Calculated properties

## Sn4Ge3Si3 (Imm2), -0.75% uniaxial strain along [001]
DFT (PBE) results
a: 4.253 Å
b-axis length: 4.278 Å
unit-cell parameter c: 30.09 Å
volumetric mass density: 4.713 g/cc
mean NN distance: 2.565 Å
min. Si–1NN distance: 2.496 Å

## Ga2NiS4 (C2/m), +1.5% uniaxial strain along [010]
rev-vdW-DF2 results
longest S–neighbour distance in the first coordination sphere: 2.406 Å
⟨ε⊥⟩: -0.356 %

## NaBiCl4, sheet
LDA (VWN) results
calculated minimum direct band gap: 2.920 eV

## rutile GeO2 (P42/mnm), -0.5% biaxial strain in the (001) plane
DFT (PBEsol) results
lowest zone-centre optic mode frequency (negative when imaginary): 150.1 1/cm
average high-frequency dielectric constant: 4.385
n∞ (orientational average): 2.094
measured: unstrained GeO2 (P42/mnm): electronic permittivity 4.4 (along c); unstrained GeO2 (crystalline, 6-coordinated Ge, P42/mnm): refractive index 2.016 (at 589 nm, mean over crystal directions if anisotropic)

## Sc4Y3N7 (R-3m), R-3m order with 29% unlike pairs
optB88-vdW results
remark: doubtful: it includes the strain energy of another functional's geometry
enthalpy of formation: -2.1 eV per atom

## PtPdSi2 (Pmn21), +0.8% uniaxial strain along [100]
DFT (PBEsol) results
a: 3.567 Å
b-axis length: 5.537 Å
unit-cell parameter c: 5.972 Å
volumetric mass density: 10.07 g/cc
mean NN distance: 2.423 Å
min. Pd–1NN distance: 2.414 Å

## ZrRu2CaO6 (R32)
MACE-MPA-0 (machine-learned potential) results
remark: without LO-TO splitting
highest Γ-point phonon frequency: 591 1/cm

## Mg2SSe (P-4m2), -1.6% uniaxial strain along [001]
DFT (PBEsol) results
static εr: 7